Computed values

Formula  Symmetry  Functional  Volume [Å³ per atom]  experimental value
GeS (germanium monosulfide)  Cmcm, no. 63  r²SCAN+rVV10  23.9  GeS (Pnma): volume = 20.54 Å³/atom (diffraction)
Mg2IrPt  Fm-3m, no. 225  GGA-PBEsol  14.8  -
ZrSBr  Pmmn, no. 59  r²SCAN+rVV10  24.2  -
TiH  Fm-3m  GGA-PBEsol  8.9  -
Ba4PtBiP  P4/mmm  r²SCAN  37.5  -
SnSe (tin selenide)  C2/m, no. 12  r²SCAN  28.6  SnSe (Fm-3m): volume = 27.27 Å³/atom (diffraction)
Al2WO6  R3, no. 146  r²SCAN+rVV10  10.2  -
Ca2Pb(TeO3)3  P2_1/c, no. 14  r²SCAN+rVV10  17.4  -
Mg2NbRhH4  P4/mmm, no. 123  GGA-PBEsol  9.8  -
Hg3HfCl6  R-3, no. 148  HSE06+D3  27.8  -
Li2GeSi  P4/mmm, no. 123  GGA-PBE  14.9  -
KNa(IO3)2  R3, no. 146  r²SCAN  17.0  -
LuOCl  R-3m  optB86b-vdW  18.3  -
WB2Se3S  P3m1, no. 156  rev-vdW-DF2  17.4  -
CaMg2Hg  Cmcm, no. 63  r²SCAN  25.5  -
SrCaI2F2  P4mm, no. 99  r²SCAN+rVV10  25.2  -
Na2MgTiS4  I-4, no. 82  r²SCAN  25.0  -
Ti5CuAlC3  R3m, no. 160  r²SCAN  12.8  -
chalcopyrite zinc silicon arsenide  -  r²SCAN+D4  21.2  -
Fr4CdP2  Pnnm  r²SCAN+rVV10  45.9  -
In2MoS2  P3m1, no. 156  r²SCAN+rVV10  21.1  -
MgHgPO4  P1, no. 1  r²SCAN+rVV10  15.2  -
CsNa2HSe2  I4mm  r²SCAN  27.3  -
Re2O5(OH)  Amm2  r²SCAN  11.9  -